First-principles data

PBEsol run on NbNaSe2 in P63/mmc, no. 194, -2.4% (0001) biaxial strain (remark: without LO-TO splitting) finished: maximum zone-center phonon frequency (no LO-TO splitting) = 325 1/cm
GFN1-xTB (tight binding) run on hexagonal-diamond Ge in P63/mmc (remark: without LO-TO splitting) finished: maximum zone-center phonon frequency (no LO-TO splitting) = 230 1/cm; vs experiment: highest zone-centre phonon = 299 cm⁻¹ (4-layer polytype, powder, Raman)
PBE run on CSi3 in R3m, no. 160 (remark: without LO-TO splitting) finished: maximum zone-center phonon frequency (no LO-TO splitting) = 701 1/cm
PET-OMAD-S (machine-learned potential) run on Ta3Nb4N7 in C2/m (remark: without LO-TO splitting) finished: maximum zone-center phonon frequency (no LO-TO splitting) = 623 1/cm
MACE-MPA-0 (machine-learned potential) run on NaCl (table salt) (remark: without LO-TO splitting) finished: maximum zone-center phonon frequency (no LO-TO splitting) = 146 1/cm; vs experiment: NaCl (Fm-3m): highest zone-centre phonon = 164 cm⁻¹ (film, far-infrared transmission)
PBEsol run on HfTiO4 (hafnium titanate) in I-4m2, no. 119, external pressure of 5 GPa (remark: without LO-TO splitting) finished: maximum zone-center phonon frequency (no LO-TO splitting) = 709 1/cm
SevenNet-0 (machine-learned potential) run on Ge3Si in R3m, +1.2% biaxial strain in the (11-20) plane (remark: without LO-TO splitting) finished: maximum zone-center phonon frequency (no LO-TO splitting) = 315 1/cm
PBEsol run on rock-salt GaAs in Fm-3m (remark: without LO-TO splitting) finished: maximum zone-center phonon frequency (no LO-TO splitting) = 132 1/cm; vs experiment: GaAs (F-43m): highest zone-centre phonon = 267.5 cm⁻¹ (zone-centre TO phonon)
PBEsol run on Li2TiWO6 in R3 (remark: without LO-TO splitting) finished: maximum zone-center phonon frequency (no LO-TO splitting) = 824 1/cm
SevenNet-l3i5 (machine-learned potential) run on Al4InN5 in R-3m, no. 166 (remark: without LO-TO splitting) finished: maximum zone-center phonon frequency (no LO-TO splitting) = 882 1/cm
PET-OMAD-S (machine-learned potential) run on SnGe9 in Imm2 (remark: without LO-TO splitting) finished: maximum zone-center phonon frequency (no LO-TO splitting) = 276 1/cm
PET-OMat-S (machine-learned potential) run on In3PAsSb in Cm, no. 8 (remark: without LO-TO splitting) finished: maximum zone-center phonon frequency (no LO-TO splitting) = 282 1/cm